Computed values

Co<sub>6</sub>SiSb (P4/mmm), ε_[001] = -1.5%, uniaxial by SevenNet-l3i5 (machine-learned potential) => energy relative to the unstrained structure 0.834 meV per atom, uniaxial stress (+ tensile, − compressive) -1.440 GPa
Eu<sub>2</sub>Rh<sub>2</sub>Al<sub>8</sub>SiGe<sub>3</sub> (I4mm), under 8 GPa pressure by PBEsol => lattice parameter a 5.757 angstrom, c lattice constant 16.21 angstrom, crystal density 6.006 g/cm³, nearest-neighbor distance averaged over all atoms 2.503 angstrom, smallest first-neighbour distance of silicon 2.317 angstrom, longest Si–neighbour distance in the first coordination sphere 2.516 angstrom
Ca<sub>3</sub>Sc<sub>4</sub>O<sub>9</sub> (R3) by HLE16 => computed energy band gap 4.22 eV
HfTaAl (P6<sub>3</sub>/mmc) by r2SCAN => formation energy per atom -0.29 eV atom⁻¹
Cs<sub>2</sub>NaVI<sub>6</sub> (P-3m1), sheared by +4.5% between the [1-100] and [0001] axes by r2SCAN+SOC => magnetic moment per atom 0.20 μ_B/atom
V<sub>2</sub>CoGa (Immm) by r2SCAN => volume per atom 12.3 Å³ per atom
PdIn<sub>5</sub> (P4/mmm) by PET-OMat-S (machine-learned potential) => volume per atom 26.9 Å³ per atom
Zr6IrBiSb (P-62m) by PBEsol => volume per atom 21.6 Å³ per atom
CoAgAu<sub>5</sub> (R3m), AFM stacking of FM (0001) layers by PBEsol => crystal density 16.91 g/cm³, nearest-neighbor distance averaged over all atoms 2.758 angstrom
HfZr3Se8 (P-4m2) by r2SCAN => directional harmonic mean hole mass ⟨1/m<sub>h</sub>*⟩⁻¹ 0.317 mₑ
TiRh (P4/mmm), +2% (001) biaxial strain by r2SCAN+rVV10 => volume per atom 14.8 Å³ per atom [measured: unstrained TiRh (P4/mmm): volume 14.95 Å³/atom (diffraction)]
SrPtIn<sub>6</sub> (P4/mmm) by MACE-MPA-0 (machine-learned potential) => compression modulus 47 GPa
Hf<sub>3</sub>Zr<sub>3</sub>CoSb<sub>2</sub> (P-62m) by HSE06 (remark: doubtful: it includes the strain energy of another functional's geometry) => formation energy per atom -0.59 eV atom⁻¹
Cd<sub>2</sub>Zn<sub>2</sub>STe<sub>3</sub> (R3m) by r2SCAN => computed energy band gap 0.50 eV
Ti<sub>4</sub>AgAl<sub>5</sub> (P4/mmm) by PBEsol => electronic density of states near the Fermi level (within about 0.2 eV) 0.746 states/eV per atom
La<sub>3</sub>Fe<sub>2</sub>Ge<sub>4</sub> (C2/m), sheared by +3.6% between the [100] and [010] axes by PBEsol+DMFT => long-time d-shell moment in the paramagnet (maximum over sites) 0.703 Bohr magnetons, largest instantaneous d-shell moment m<sub>inst</sub> 1.909 Bohr magnetons, ratio of the quasiparticle effective mass to the band mass 1.496
Mg3Hg2STe4 (R3m) by PBEsol => volume per atom 31.6 Å³ per atom
SnHg<sub>2</sub>Zn<sub>3</sub>Se<sub>6</sub> (C2) by HSE06 => electronic density of states near the Fermi level (within about 0.4 eV) 0.122 states/eV per atom
W3MoO12 (Pmmm), +1.6% biaxial strain in the (010) plane by r2SCAN => average in-plane normal stress (+ tensile, − compressive) 6.863 GPa
Ge<sub>2</sub>SnSiO<sub>8</sub> (Pmmm), ε_[001] = +2%, uniaxial by MACE-MPA-0 (machine-learned potential) => volume per atom 10.2 Å³ per atom
GeClBr (C2/m) by GLLB-SC => directional harmonic mean hole mass ⟨1/m<sub>h</sub>*⟩⁻¹ 1.959 mₑ
ZrW<sub>2</sub>TiC<sub>4</sub> (C2/m), +0.8% (001) biaxial strain by r2SCAN => longest Ti–neighbour distance in the first coordination sphere 2.243 angstrom, perpendicular strain ε<sub>⊥</sub> along the (001) normal -0.518 %
Ca<sub>2</sub>SnGeO<sub>6</sub> (I4/m) by MACE-MPA-0 (machine-learned potential) => volume per atom 11.9 Å³ per atom
CaY<sub>2</sub>O<sub>4</sub> (Fd-3m) by CAM-B3LYP => computed minimum direct band gap 9.025 eV, shear modulus (VRH average) 53.82 GPa, polycrystalline Young's modulus (Hill) 140.7 GPa, C<sub>11</sub> 173.5 GPa, C<sub>12</sub> 95.43 GPa, C<sub>44</sub> 66.73 GPa
Sc<sub>2</sub>YS (R-3m) by PBEsol => compression modulus 61 GPa
CaMnWO<sub>6</sub> (P312) by PBEsol => volume per atom 12.2 Å³ per atom
Rh7Al (Fm-3m), -2.25% biaxial strain in the (001) plane by r2SCAN => volume per atom 13.4 Å³ per atom
SrHSeBr (P6<sub>3</sub>mc) by r2SCANh => computed minimum direct band gap 4.493 eV
lithium orthotantalate (I-43m) by r2SCAN (remark: doubtful: the cell isn't fully relaxed) => computed energy band gap 4.97 eV [measured: Li3TaO4 (alloy, Fm-3m): band gap 4.65 eV]
Ni<sub>3</sub>Rh<sub>3</sub>Al<sub>2</sub> (Pmmm) by HSE06 (remark: doubtful) => volume per atom 12.7 Å³ per atom
HfMnCoSn (F-43m) by HSE06 (remark: without LO-TO splitting) => highest optical phonon frequency at Γ 269 1/cm
UFe2In (Fm-3m) by LDA => magnetic moment per atom 0.00 μ_B/atom